## 4H-Ge (P63/mmc), at 3 GPa
PBEsol results
computed band gap: 0.00 eV

## AgGaSeTe (No. 99), lattice parameters set to InGaSeTe values
r2SCAN results
mean Fermi velocity: 6.040 10⁵ m/s

## Ga6P5As (P-4m2), +1% uniaxial strain along [100]
PBEsol results
lattice constant c: 16.34 Å
density: 4.355 g/cm³
mean distance to the nearest neighbour: 2.366 Å
shortest distance from As to its first shell of neighbours: 2.421 Å
longest distance from As to its first shell of neighbours: 2.427 Å
mean transverse strain: -0.230 %

## GeBi4Te7 (No. 164)
LDA results
computed smallest direct gap: 0.407 eV
experiment: band gap 0.21 eV (electrical resistivity)

## Ag3CuCl4 (No. 166)
HSEsol results
computed band gap: 1.63 eV

## NbZr5N6 (No. 12)
PBE results
volume: 11.9 Å³/atom

## AuAlSe2 (No. 31), [100] axis strained by +2.4%, remaining dimensions unchanged
PBE+D3(BJ) results
hole mass (harmonic mean over directions): 0.275 m_e
energy relative to the unstrained cell: 3.936 meV/atom
uniaxial stress, positive in tension: 2.301 GPa

## rock-salt SrO (Fm-3m)
GW (G₀W₀@PBE) results
computed smallest direct gap: 5.002 eV
experiment: smallest direct gap 5.79 eV (at X, at an unstated temperature, by optical measurements, on a single crystal)